tetragonal CdHg4Te5 [#119]
functional: SevenNet-l3i5 (machine-learned potential)
remark: without LO-TO splitting
ω_max(Γ): 134 cm^-1
experimental value: Hg0.8Cd0.2Te (alloy, F-43m): highest zone-centre phonon = 154.2 cm⁻¹ (film, 30 K, far-infrared reflectivity)

tetragonal K2NbO6Ta [#123], neutral point defect O(i), 30-atom cell, from the pure elements
functional: LDA
formation enthalpy: 4.41 eV

cristobalite-like BO4P, point defect Si(B), 1 in 5
functional: vdW-DF-cx
total magnetization of the cell: 1 Bohr magnetons
maximum local spin moment: 0.252 Bohr magnetons

tetragonal I2Zn [#137], atomically thin sheet, 2 layers
functional: SCAN
VBM depth below vacuum: 6.25 eV

HSi4, atomically thin sheet, with F for the outermost H
functional: PBEsol
mean NN distance: 2.057 Å
vertical distance between the top and bottom atoms: 13.38 Å
separation between a replacement atom and the closest atom in the rest of the thin film: 1.620 Å

monoclinic C4GeSi4Sn7 [#8]
functional: PET-OMat-S (machine-learned potential)
ΔHf: 0.21 eV atom⁻¹

monoclinic AlGa3N4 [#8], (010) facet, 6.3 Å film
functional: MACE-MPA-0+D3(BJ) (machine-learned potential)
surface energy: 2.08 J m-2

CCr2Ga MAX phase
functional: PBEsol
density of states N(E) averaged over approximately EF ± 0.2 eV: 0.819 states/eV per atom

rhombohedral Ag [#166], (0001) facet, 14.2 Å film
functional: PET-OMat-S (machine-learned potential)
surface energy: 0.69 J m-2
experimental value: Ag (Fm-3m): mean surface energy = 1.14 J/m² (crystal-vapor)

trigonal CuI [#156], atomically thin sheet, 2 layers
functional: r²SCAN
CBM effective mass: 0.35 m_0

monoclinic Pb7S6Se [#12]
functional: LDA
calculated minimum direct energy gap: 0.293 eV

InAlN2 [Cm], O substituting for N (site 4 of 6), 1 in 18
functional: PBE+rVV10L
calculated width of the largest electronic gap close to EF: 0.887 eV
calculated ε(lowest unoccupied) − ε(highest occupied): 0.000 eV
experimental value: Al0.5In0.5N (alloy, wurtzite, P63mc): optical gap = 2.56 eV (film, sputtered on sapphire, degenerate n-type 10^20-10^21 cm-3, Burstein-Moss shifted)